Simulation summary

Ag3Cl2Br in Immm was studied in HSE06@PBE, where its computed minimum direct band gap equals 2.650 eV.
A sheet of BiAsSeTe2 in R3m (2 layers) was studied in DFT-LDA, where its computed minimum direct band gap equals 0.548 eV.
Within HSE06 hybrid DFT, a (110)-oriented film of WCs2Cl6 (thickness ~7 Å, Br replacing the outermost Cl atoms) is found to have a computed minimum direct band gap of 0.466 eV.
Within GLLB-SC, orthorhombic Ga3AsP2 in Cmc21 is found to have a computed minimum direct band gap of 1.917 eV.
the orthorhombic Ge2N2O (1 1 0) surface in Cmc21 (19.7 Å thick film) was studied in HSE06@PBE, where its computed minimum direct band gap equals 3.569 eV.
orthorhombic ordered W0.5Mo0.5Se2 in Pmmn was studied in PBE+D3(BJ), where its computed minimum direct band gap equals 1.061 eV. Measurements on W0.5Mo0.5Se2 (alloy, P63/mmc) find a smallest direct gap of 1.56 eV (optical absorption at room temperature).
Within r2SCAN meta-GGA, the trigonal Al3PAs2 (11-20) surface in P3m1 (7.9 Å thick film) is found to have a computed minimum direct band gap of 1.704 eV.
Within HSE06@PBE, the trigonal Cd2ZnSe2Te (11-20) surface in P3m1 (8.8 Å thick film) is found to have a computed minimum direct band gap of 2.164 eV.
Within HSE06@PBE, a (100)-oriented film of ordered Mg0.8Zn0.2O (slab thickness ca. 13 Å, Miller indices {211} referred to the underlying cubic lattice) is found to have a computed minimum direct band gap of 1.776 eV.
Within HSE06@PBE, the tetragonal ZnO (1 0 0) surface in P42/mnm (11.0 Å thick film) is found to have a computed minimum direct band gap of 2.765 eV. Measurements on bulk ZnO (wurtzite, P63mc) find a band gap of 3.2 eV.
Within HSE06@PBE, the orthorhombic ordered Si0.75Ge0.25 (0 1 0) surface in Imm2 (19.3 Å slab, dangling bonds saturated with H) is found to have a computed minimum direct band gap of 1.201 eV.
Within revPBE+D3(BJ), monoclinic AlInS3 in Cm is found to have a computed minimum direct band gap of 1.994 eV.
KCaCO3F in P-6m2 was studied in HSE06@PBE, where its computed minimum direct band gap equals 6.092 eV.
rhombohedral GaScY2N4 in R3m was studied in HSE06 hybrid DFT, where its computed minimum direct band gap equals 2.402 eV.
Within DFT (PBE), the trigonal ZnCd2STe2 (11-20) surface in P3m1 (6.5 Å thick film) is found to have a computed minimum direct band gap of 1.716 eV.
Within r2SCAN meta-GGA, brookite TiO2 is found to have a computed minimum direct band gap of 2.687 eV. As measured, it has a band gap of 3.1 eV (brookite).
Within LDA (VWN), a sheet of LiBiCl4 in C2/m (1 layer) is found to have a computed minimum direct band gap of 3.024 eV.
the orthorhombic ordered Sn0.5Ge0.5O2 (0 1 0) surface in Cmmm (6.6 Å thick film) was studied in PW91, where its computed minimum direct band gap equals 1.163 eV.
The (100) surface of PbGeSSe in Pmn21 (10.2 Å film) was studied in HSE06 hybrid DFT, where its computed minimum direct band gap equals 1.203 eV.
the trigonal ordered W0.5Mo0.5N (11-20) surface in P3m1 (5.8 Å thick film) was studied in r2SCAN meta-GGA (remark: doubtful: the gap is so narrow that the bands may be crossed or inverted), where its computed minimum direct band gap equals 0.084 eV.
A nanosheet of trigonal ordered In0.5Ga0.5Se in P3m1 (3L) was studied in HSE06@PBE, where its computed minimum direct band gap equals 1.463 eV.
the rhombohedral GeSnSSe (11-20) surface in R3m (8.0 Å thick film) was studied in DFT (PBEsol), where its computed minimum direct band gap equals 0.825 eV.
the wurtzite ZnS (10-10) surface (13.1 Å thick film) was studied in DFT-LDA, where its computed minimum direct band gap equals 2.065 eV. In the lab, bulk ZnS (2H, P63mc) shows a band gap of 3.91 eV (2 K, gap at Gamma).
A sheet of WMo2S2Se4 in Cm (2 layers) was studied in HSE06@PBE, where its computed minimum direct band gap equals 2.081 eV.